CoPt3 (Pm-3m, #221) | PET-OMat-S (machine-learned potential) | Voigt–Reuss–Hill shear modulus: 80.51 GPa | VRH-averaged elastic modulus E: 214.8 GPa | C11: 291.1 GPa | C12: 177.2 GPa | C44: 101.6 GPa | Hill-averaged Poisson ratio: 0.334 [experiment: C11 297 GPa (L12 ordered (Cu3Au type), single crystal, 300 K, inelastic neutron scattering), C44 102 GPa (L12 ordered (Cu3Au type), single crystal, 300 K, inelastic neutron scattering)]
YIn4 (P2_1/m, #11) | PBEsol | ΔH_f: -0.34 eV per atom
GeP4S7 (P-3m1, #164) | HSE06 | theoretical VBM–CBM gap: 0.52 eV
B2 VRu (Pm-3m), -1.2% uniaxial strain along [111] | WC | average DOS within approximately ±0.2 eV of the Fermi level: 1.650 states/eV per atom | mean Fermi velocity ⟨v_F⟩: 3.034 10⁵ m/s
orthorhombic silicon(IV) selenide, +1.5% (001) biaxial strain | MACE-MPA-0+D3(BJ) (machine-learned potential) | strain energy E_s: 1.363 meV atom⁻¹ | direction-averaged in-plane stress σ_ip (positive for tension): 0.487 GPa
Rb2TeSeS4 (P1, #1) | HSE06 | volume per atom: 32.6 Å³ per atom
RbBiSTe (R3m, #160) | PBEsol | Voigt–Reuss–Hill shear modulus: 18.06 GPa | VRH-averaged elastic modulus E: 45.85 GPa | C11: 60.41 GPa | C12: 18.48 GPa | C13: 21.78 GPa
Ti6CSe2 (C2/m) | r2SCAN | lattice constant a: 10.21 angstrom | b-axis length: 3.304 angstrom | length of lattice vector c: 7.937 angstrom | crystal density: 5.670 g/cc | mean NN distance: 2.323 angstrom | ∠(a, c) of the conventional cell: 90.53 °
Co2FePd (P4/nmm, #129) | PBEsol | crystal density: 9.848 g/cc | mean NN distance: 2.439 angstrom | lattice constant a: 2.778 angstrom | length of lattice vector c: 12.24 angstrom | average Fe-site bond length (12 nearest neighbors): 2.521 angstrom
Zn2Al2N2SO (Pm, #6), keeping the Zn2Ga2N2SO lattice | r2SCAN | CBM effective mass: 0.26 m0
ScVMo4 (C2/m, #12) | PBEsol | average DOS within approximately ±0.2 eV of the Fermi level: 0.815 states/eV per atom
AuP3O8 (C2/m, #12) | HSE06 | onset of the high-absorption region (α ≥ 10/μm): 6.953 eV | optical reflectivity at a wavelength of 589 nm: 5.312 % | real part of the complex refractive index at 589 nm: 1.599 | extinction coefficient at 589 nm: 0.000 | real part of the complex refractive index at 193 nm: 1.787 | extinction coefficient at 193 nm: 0.081
GaAlN2 (Cm) | PBEsol | volume per atom: 10.9 Å³ per atom
PtNiF2 (R-3m), +3.6% biaxial strain in the (0001) plane | PBEsol+DMFT | largest persistent d-electron local moment in the paramagnet: 1.929 μ_B | largest instantaneous d-shell moment m_inst: 1.947 μ_B
MgAu2Ga (P6_3/mmc, #194), +1.5% (11-20) biaxial strain | WC | volume per atom: 18.4 Å³ per atom [experiment: unstrained MgAu2Ga (P63/mmc): volume 17.91 Å³/atom (297 K, diffraction)]
In4N3P (Cm, #8) | WC (remark: doubtful: it includes the strain energy of another functional's geometry) | energy per atom referenced to the Pm atomic arrangement: -0.893 meV atom⁻¹